DFT results

## Ba<sub>2</sub>BiIrO<sub>6</sub> in R-3, No. 148
r2SCAN meta-GGA results
largest local moment: 0.85 μ_B
μ<sub>0M</sub>: 0.00 T
energy of the lowest non-ferromagnetic order relative to the ferromagnetic state: -3 meV per magnetic atom

## K<sub>2</sub>MnS<sub>2</sub> in Ibam, No. 72
r2SCAN+DMFT at 600 K results
magnetic-ion contribution to the states at the poorer edge of the DMFT gap (0 if there is no gap or a wide band sets it): 40 %

## betaII-Li<sub>2</sub>MnSiO<sub>4</sub>
r2SCAN+U results
shear modulus μ: 47 GPa
modulus of elasticity in tension: 120 GPa

## half-Heusler LiMgSb in F-43m, No. 216
r2SCAN+rVV10 results
ΔE for decomposition yielding solid Sb: 1.62 eV per Sb atom

## Co<sub>2</sub>FeO<sub>4</sub> in Imma, No. 74
r2SCAN meta-GGA results
energy of the lowest non-altermagnetic order relative to the lowest altermagnetic order: -52.4 meV per magnetic atom

## CuCrO<sub>2</sub> in P6<sub>3</sub>/mmc, No. 194
r2SCAN+U results
bulk modulus B<sub>0</sub>: 170 GPa
experiment: CuCrO2 (3-layer polytype, R-3m): bulk modulus 156 GPa (powder, synchrotron XRD in diamond anvil cell)

## Ti5Ga3 in I4/mcm
r2SCAN meta-GGA results
volume per atom: 16.5 Å3/atom
experiment: Ti5Ga3 (P63/mcm): volume 16.55 Å³/atom (diffraction)

## HfZr<sub>3</sub>O<sub>8</sub> in I-42m, No. 121
r2SCAN meta-GGA results
volume per atom: 11.2 Å3/atom

## Ho<sub>6</sub>NiSe<sub>5</sub> in C2/m, No. 12, (1 0 -1) surface plane, no spin
r2SCAN meta-GGA results
surface energy σ: 0.77 J/m2

## CaIn in Pm-3m
r2SCAN meta-GGA results
ΔH<sub>f</sub>: -0.58 eV atom⁻¹

## Cs<sub>2</sub>TeSe<sub>4</sub> in C2/m, No. 12, (1 1 0) surface plane
r2SCAN+rVV10 results
valence band maximum below the vacuum level: 3.62 eV

## wurtsalt ZnZrN2 in P3m1
derived from DFT (r2SCAN) results
r2SCAN mean-field band gap underlying one-shot GW: 2.48 eV

## Ag<sub>2</sub>PdP<sub>2</sub>O<sub>7</sub> in C2/c, No. 15
r2SCAN+rVV10 results
volume per atom: 13.2 Å3/atom
experiment: volume 13.71 Å³/atom (293 K, diffraction)

## Mg<sub>4</sub>VO<sub>5</sub> in C2/m, No. 12
r2SCAN+U results
bulk modulus B<sub>0</sub>: 170 GPa

## Sr3BiN in Pm-3m
r2SCAN, under hydrostatic pressure results
bulk modulus from hydrostatic compression: 48 GPa

## CuTaO3 in C2/m
r2SCAN meta-GGA results
net magnetization: 0.00 μB per atom

## RbAlO2 in Fd-3m
r2SCAN meta-GGA results
volume per atom: 16.1 Å3/atom
experiment: volume 15.47 Å³/atom (diffraction)

## Sr<sub>2</sub>SiS<sub>4</sub> in P2<sub>1</sub>/m, No. 11
derived from r2SCAN and from AFQMC on cohesion (with the RPA's size correction) results
AFQMC cohesive energy density: 0.192 eV/Å³

## Sr<sub>3</sub>Ga<sub>3</sub>N<sub>5</sub> in P-1, No. 2
r2SCAN meta-GGA results
ΔH<sub>f</sub>: -0.76 eV atom⁻¹

## Ruddlesden-Popper Sr2TiO4 in I4/mmm
r2SCAN meta-GGA results
ΔH<sub>f</sub>: -3.35 eV atom⁻¹
experiment: formation enthalpy -2287.4 kJ/mol, or -3.3868 eV/atom (298 K)

## Bi<sub>2</sub>O<sub>2</sub>(SO<sub>4</sub>) in C2/c, No. 15, (3 1 -1) surface plane
r2SCAN meta-GGA results
surface energy σ: 0.46 J/m2

## In<sub>2</sub>Ge<sub>2</sub>O<sub>7</sub> in Fd-3m, No. 227
r2SCAN meta-GGA results
ΔH<sub>f</sub>: -1.84 eV atom⁻¹

## BiInTe in P-3m1
r2SCAN+rVV10 results
shear modulus μ: 13 GPa
modulus of elasticity in tension: 33 GPa

## Li2AgF6 in P42/mnm
r2SCAN meta-GGA results
ΔH<sub>f</sub>: -1.99 eV atom⁻¹